HgZn5S5Se (P3m1, no. 156), -1.6% uniaxial strain along [0001] by HSE06 → calculated smallest direct gap 2.148 eV, median energy of the optical transitions 7.272 eV, energy relative to the unstrained cell 1.969 meV/atom, uniaxial stress, positive in tension -1.794 GPa
Sc2PAs (P63/mmc) by TM → formation energy -1.5 eV/atom
CrFe5Al4 (P4/mmm, no. 123) by TASK (remark: doubtful) → net magnetic moment 1.0 μB/atom
Hf4ScGaN2 (P-6m2, no. 187), +2% uniaxial strain along [1-100] by MGGAC → density of states within about 0.2 eV of the Fermi level 0.414 states/eV per atom
C6H10N4O (P-1, no. 2) by rVV10 → volume 10 Å³/atom; vs experiment: volume 10.34 Å³/atom (123 K, diffraction)
Co4CP (Fddd, no. 70) by r2SCAN → density of states within about 0.4 eV of the Fermi level 0.720 states/eV per atom
Ga2Si2P3Br3, sheet by r2SCAN → calculated smallest direct gap 2.496 eV
Cd6TiO8 (Fm-3m), at 6 GPa by MGGAC → mean electron effective mass 0.25 m_e
RuCo2GeSi2 (Amm2, no. 38), +1% uniaxial strain along [001] by PBEsol → spin polarisation near the Fermi level -31.25 %, largest spin moment on one atom 0.673 μB, energy relative to the unstrained cell 0.522 meV/atom, uniaxial stress, positive in tension 1.648 GPa
Sn2Pb3Si3 (Amm2, no. 38), -0.75% biaxial strain in the (001) plane by HSE06 (remark: doubtful: the k-mesh, or the interpolation on it, may be too coarse) → density of states within about 0.2 eV of the Fermi level 0.086 states/eV per atom
CsTlHg2Sb2 (P-3m1, no. 164) by PBEsol → volume 34 Å³/atom
InAl4P4Sb (R3m) by LAK → calculated smallest direct gap 1.389 eV
Lu2CN2O2 (P6_3/mmc, no. 194) by MACE-MPA-0 (machine-learned potential) (remark: doubtful: the cell is unstable against strain in DFT) → shear modulus (Hill average) 52.72 GPa, Young's modulus (Hill average) 141.4 GPa, elastic constant C11 208.7 GPa, elastic constant C12 115.2 GPa, elastic constant C13 92.69 GPa, elastic constant C33 328.7 GPa
LaSc3As4Se4 (Pm, no. 6), +0.75% biaxial strain in the (010) plane by r2SCAN → calculated smallest direct gap 0.694 eV
Hf3Ta3In2 (I4mm) by SOGGA → volume 20 Å³/atom
CuCd2GaS4 (Pmn2_1, no. 31) by PBEsol → volume 21 Å³/atom
Sc4Mn2Fe2Si3Ge (Pm, no. 6), +3% biaxial strain in the (010) plane, other dimensions held by PBEsol+DMFT → largest lasting moment of a d shell in the paramagnet 3.119 μB, largest instantaneous moment of a d shell 3.380 μB
Ti2TaNbNi2Si10 (I4/mmm) by PBEsol → formation energy -0.3 eV/atom
NiO2 (P6_3mc, no. 186) by r²SCAN+D3(BJ) (remark: doubtful) → lattice constant c 8.785 Å
LiNbPt2 (P4/mmm, no. 123) by r2SCAN → density of states within about 0.2 eV of the Fermi level 0.587 states/eV per atom, mean Fermi velocity 5.684 10⁵ m/s, shear modulus (Hill average) 77.76 GPa, Young's modulus (Hill average) 198.1 GPa, elastic constant C11 276.9 GPa, elastic constant C12 102.8 GPa
Ba2InBiO6 (P4/mmm, no. 123), P4/mmm order with 33% unlike pairs by WC (remark: doubtful: it includes the strain energy of another functional's geometry) → energy relative to the Fm-3m order 25.73 meV/atom
LuAu2 (P6/mmm), +3.6% uniaxial strain along [0001] by vdW-DF-cx → volume 21 Å³/atom
ZrTiPd2Si2 (R3m, no. 160), +2.4% biaxial strain in the (11-20) plane, other dimensions held by r²SCAN+rVV10 → hole mass (harmonic mean over directions) 0.684 m_e, energy relative to the unstrained cell 21.14 meV/atom, mean in-plane stress, positive in tension 7.669 GPa
TaMoN2 (Pmm2, no. 25), Pmm2 order with 33% unlike pairs by HSE06 (remark: doubtful: it includes the strain energy of another functional's geometry) → formation energy -0.8 eV/atom
C13H10N4Te5 (C2), -0.75% biaxial strain in the (010) plane by HSE06+D3 → longest distance from C to its first shell of neighbours 1.416 Å
ZrPtSSe3 (Cm, no. 8) by rev-vdW-DF2 → formation energy -0.9 eV/atom
C7H8Se (P2_1, no. 4) by HSE12 → calculated smallest direct gap 4.578 eV
ZrTiVN3 (P3m1, no. 156), -3% biaxial strain in the (11-20) plane by PBEsol → volume 9 Å³/atom
Al4TeSe5 (C2) by MACE-MPA-0 (machine-learned potential) → formation energy -0.7 eV/atom
Co4RuAl3 (P4mm, no. 99) by r²SCAN+SOC → density of states within about 0.2 eV of the Fermi level 0.648 states/eV per atom, largest spin moment on one atom 1.989 μB, largest orbital moment on one atom, in size 0.071 μB
Al4Ru5 (I4/mmm, no. 139) by BLYP → calculated band gap 0.0 eV
Al2Te3 (I41md), +1.2% uniaxial strain along [110] by HSE06 → calculated band gap 2.4 eV; vs experiment: unstrained Al2Te3 (phase not stated): band gap 2.5 eV